- Lu2RhNi (space group P4/mmm): GGA-PBEsol (remark: without LO-TO splitting) ω_max(Γ) 151 1/cm
- Fe2CoGe (space group F-43m): LDA magnetization M 1.31 μB per atom; vs observed: saturation moment per atom 1.35 μB (polycrystal, 5 K, SQUID magnetometry at 5 T)
- Zr2HfN3 (space group Immm, #71): HSE theoretical bandgap energy 0.00 eV
- AuGa (space group I41/amd): r2SCAN-L volume per atom 17.7 Å³/atom; vs observed: AuGa (Pnma): volume 17.14 Å³/atom (diffraction)
- monocalcium aluminate (CaAl2O4) (space group P21/m, #11), +2.4% uniaxial strain along [100], other dimensions held: HSE theoretical min. direct gap 6.803 eV
- Y4In3GaSe2 (space group Pm, #6), +2.4% uniaxial strain along [010], other dimensions held: PET-OMat-S (machine-learned potential) (remark: without LO-TO splitting) ω_max(Γ) 208 1/cm
- RbK4AuP2 (space group R-3m, #166): MACE-MPA-0+D3(BJ) (machine-learned potential) isotropic shear modulus μ (Hill approximation) 7.97 GPa, Young's modulus E in the Hill approximation 21.53 GPa, C11 43.22 GPa, C12 20.12 GPa, C13 9.25 GPa, C33 52.40 GPa
- Y2ZnIn (space group P4/mmm, #123), -1.2% uniaxial strain along [001]: LAK volume per atom 25.6 Å³/atom
- La2Zn3Al (space group Cm, #8), on the lattice of Y2Zn3Al: HISS theoretical bandgap energy 0.00 eV
- calcium nitride (Ca3N2) (space group C2/m, #12): r2SCAN+D4 volume per atom 17.0 Å³/atom
- Ga5PAs4 (space group I-4m2, #119), +1.6% biaxial strain in the (001) plane: r²SCAN theoretical bandgap energy 0.96 eV; vs observed: GaP0.2As0.8 (alloy, F-43m): band gap 1.67 eV (polycrystal, 1e+17 carriers per cm³, 300 K, direct, electroreflectance)
- V3C (space group Cmcm): HSE density of states N(E) averaged over approximately EF ± 0.2 eV 0.332 states/eV per atom
- NbO (space group P-6m2): HSE softest optical mode frequency at q = 0 (negative if unstable) 295.7 1/cm
- Sr3CaRh6Mg2 (space group R3m, #160): GGA-PBEsol volume per atom 19.2 Å³/atom
- WMoRuCu (space group Pmm2): GGA-PBEsol volume per atom 14.0 Å³/atom
- Mn2PtGe (space group P4/mmm), -2.4% uniaxial strain along [100]: r²SCAN (remark: without LO-TO splitting) ω_max(Γ) 255 1/cm